Computed values

CsCl-type TiCo, no spin | r²SCAN | formation energy: -0.2 eV/atom [measured: TiCo (Pm-3m): formation enthalpy -82.6 kJ/mol, or -0.428 eV/atom (298 K, direct synthesis calorimetry)]
V$_3$Mn$_4$Al in Pmmm, no spin | r²SCAN | formation energy: -0.1 eV/atom
strontium orthoborate in R$\bar{3}$c | r²SCAN | formation energy: -3.1 eV/atom
Fe$_3$Sn$_2$ in R$\bar{3}$m | GGA-PBEsol | formation energy: 0.0 eV/atom
NiPd$_2$ in I4/mmm | r²SCAN | formation energy: 0.0 eV/atom
LaSnBi in P4/nmm | rev-vdW-DF2 | formation energy: -0.7 eV/atom
MnFe$_2$ in Cmcm | r²SCAN | formation energy: 0.2 eV/atom
orthorhombic perovskite SrNbO$_3$ | r²SCAN | formation energy: -3.1 eV/atom
Mn$_2$FeNbO$_6$ in R3 | r2SCAN+U | formation energy: -2.3 eV/atom
LiAg$_2$Cl$_3$ in P$\bar{3}$m1 | r²SCAN | formation energy: -1.1 eV/atom
Fe11O12 in P-1 | HSE06 | formation energy: -1.6 eV/atom
Co$_3$Ga$_3$Ge in R$\bar{3}$m | OFR2 | formation energy: -0.2 eV/atom
TiIrO$_4$ in Cmmm | r²SCAN | formation energy: -2.1 eV/atom
YZr$_3$N$_4$ in Pm$\bar{3}$m | r²SCAN | formation energy: -1.9 eV/atom
Co$_8$Cu in I4/mmm | r²SCAN | formation energy: 0.1 eV/atom
tantalum trisulfide in C2/m | r2SCAN+rVV10 | formation energy: -1.0 eV/atom